Lattice constant a: theory against experiment

KNiAu3C6N6 (P312)
- calculated, HSE06 hybrid DFT: 7.168 Å
- calculated, r2SCAN meta-GGA: 6.808 Å
- measured: 6.753 Å (100 K, X-ray diffraction)

36H-SiC
- calculated, DFT (PBEsol): 3.079 Å
- calculated, HSE06 hybrid DFT: 3.074 Å
- measured: 3.078 Å (diffraction)

Ba4PtO6 (R-3c)
- calculated, HSE06 hybrid DFT: 10.23 Å
- calculated, DFT (PBEsol): 10.21 Å
- calculated, r2SCAN meta-GGA: 10.24 Å
- measured: 10.21 Å (diffraction)

GeS2 (I-42d)
- calculated, r2SCAN meta-GGA: 5.66 Å
- calculated, HSE06 hybrid DFT: 5.732 Å
- calculated, DFT (PBE): 5.786 Å
- measured: 5.48 Å (II)

ZnBi2O6 (P42/mnm)
- calculated, r2SCAN meta-GGA: 4.86 Å
- calculated, DFT (PBE): 4.939 Å
- measured: 4.839 Å (powder)
- measured: 4.841 Å (trirutile, X-ray diffraction)

Rb2In3 (I4/mmm)
- calculated, HSE06 hybrid DFT: 6.932 Å
- measured: 6.873 Å (X-ray diffraction)

YbIr2 (Fd-3m)
- calculated, r2SCAN meta-GGA: 7.471 Å
- measured: 7.477 Å (powder X-ray diffraction)

Cs2PbCl6 (Fm-3m)
- calculated, DFT (PBEsol): 10.42 Å
- measured: 10.44 Å (K2PtCl6 type (J1_1))
- measured: 10.42 Å (K2PtCl6 type)

ThCr2Si2-type Ni2KSe2 (I4/mmm)
- calculated, DFT (PBE): 3.962 Å
- measured: 3.909 Å (300 K, diffraction)

CsTiBr3 (P63/mmc)
- calculated, DFT (PBEsol): 7.691 Å
- calculated, DFT (PBE): 7.976 Å
- measured: 7.64 Å (hexagonal)
- measured: 7.656 Å (diffraction)

LaNiSb (P63/mmc)
- calculated, DFT (PBEsol): 4.365 Å
- calculated, r2SCAN meta-GGA: 4.398 Å
- measured: 4.406 Å (X-ray powder diffraction)

antiperovskite Ca3GeN
- calculated, DFT (PBEsol): 4.755 Å
- calculated, r2SCAN meta-GGA: 4.791 Å
- calculated, DFT (PBE): 4.823 Å
- measured: 4.757 Å (cubic antiperovskite)

gamma-glycine (C2H5NO2)
- calculated, HSE06+D3: 6.979 Å
- measured: 6.982 Å (100 K, diffraction)
- measured: 7.011 Å (153 K, diffraction)
- measured: 7.017 Å (173 K, diffraction)
- measured: 7.037 Å (295 K, diffraction)

BaCd2Sb2 (P-3m1)
- calculated, r2SCAN meta-GGA: 4.819 Å
- calculated, DFT (PBEsol): 4.771 Å
- calculated, DFT (PBE): 4.867 Å
- measured: 4.77 Å (single crystal, single-crystal X-ray diffraction)

NiSnF6 (R-3)
- calculated, r2SCAN meta-GGA: 5.076 Å
- calculated, HSE06 hybrid DFT: 5.302 Å
- measured: 5.152 Å

Y2Si3N4O3 melilite
- calculated, DFT (PBEsol): 7.58 Å
- calculated, DFT (PBE): 7.639 Å
- measured: 7.599 Å (time-of-flight neutron powder diffraction)
- measured: 7.597 Å (melilite (akermanite type))